Simulation summary

MS-B86bl predicts that CuSrSe2 (P4/mmm) has a calculated band-gap energy of 0.0 eV. RS-DDH predicts that LaYO3 (Pm-3m) has a calculated band-gap energy of 3.6 eV. HSE06+D3(BJ) predicts that TaWS3Se (P3m1) has a calculated band-gap energy of 0.0 eV. hybrid DFT (HSE06) predicts that ScAl2Ga2N5 (I-4m2) (-1% biaxial strain in the (001) plane) has a calculated band-gap energy of 3.6 eV. HSE12 predicts that Ni8Co4Fe (C2/m) (pressure: 6 GPa) has a calculated band-gap energy of 0.0 eV. When PtTe2 (1T monolayer, P-3m1) is measured, the band gap is 0.51 eV (monolayer, film, scanning tunneling spectroscopy). HSE12s gives PtTe2 (P-3m1) (+1% biaxial strain in the (0001) plane) a calculated band-gap energy of 0.0 eV. hybrid DFT (HSE06) gives Ni3Co3FeMn (Cmmm) a calculated band-gap energy of 0.0 eV. Experiment gives GeS (orthorhombic layered, Pnma) a band gap of 1.69 eV (80 K, optical absorption). DFT (LDA) gives germanium monosulfide (GeS) (F-43m) a calculated band-gap energy of 0.0 eV.